Calculated properties

Within DFT (PBEsol), FePt2Ni in Cmmm is found to have a net spin moment of 0.0 μB/atom. CaPbS2 in P4/mmm, #123 was studied in GLLB-SC, where its electron effective mass equals 0.19 m0. When unstrained ZnTe (F-43m) is measured, the volume is 28.22 Å³/atom (diffraction). ZnTe (+2.25% (001) biaxial strain) was studied in DFT (PBEsol), where its atomic volume equals 28 A^3/atom. ordered Ta0.5Nb0.5B in Amm2, #38 (+3% strain applied along the [100] axis) was studied in r2SCAN+rVV10, where its mean density of states in a window of roughly ±0.2 eV centred on E_F equals 0.200 states/eV per atom. In the lab, MnS (Fm-3m) shows an ordered moment of 4.54 μB (for Mn, at 4.2 K, by neutron diffraction). MnS in P6_3/mmc, #194 was studied in DFT-LDA, where its electronic DOS g(E_F) equals 0.145 states/eV per atom and its largest atomic spin magnetic moment equals 3.640 Bohr magnetons. Within DFT (PBE), InFeO3 in R32, #155 (+1.5% strain applied along the [0001] axis) is found to have a length of lattice vector a of 5.320 Å, a cell length c of 14.49 Å, a density ρ of 6.136 g cm⁻³, a mean NN distance of 2.051 Å, a minimum first-shell distance around Fe of 1.992 Å and a maximum first-shell Fe–neighbour separation r_max of 2.153 Å. Within DFT (PBEsol), In6P5As in Cm is found to have a m_h* (harmonic average over directions) of 0.088 m0. Within GFN1-xTB (tight binding), In6N5P in P3m1, #156 (remark: without LO-TO splitting) is found to have an ω_max(Γ) of 438 1/cm. Ca2ZrTiO6 in P4mm, #99 was studied in GW (G0W0 from PBE), where its calculated E_g^dir equals 4.631 eV. MoTiTe4 in P-6m2, #187 was studied in r2SCAN meta-GGA, where its mean density of states in a window of roughly ±0.2 eV centred on E_F equals 0.229 states/eV per atom. Ta2S5 in I4/mmm was studied in MACE-MPA-0 (machine-learned potential), where its G_Hill equals 16.78 GPa, its E_Hill equals 46.19 GPa and its energy relative to the Pmm2 phase equals 84.19 meV per atom. Ga2In3BN6 in Cm was studied in PET-OMat-S (machine-learned potential), where its atomic volume equals 13 A^3/atom.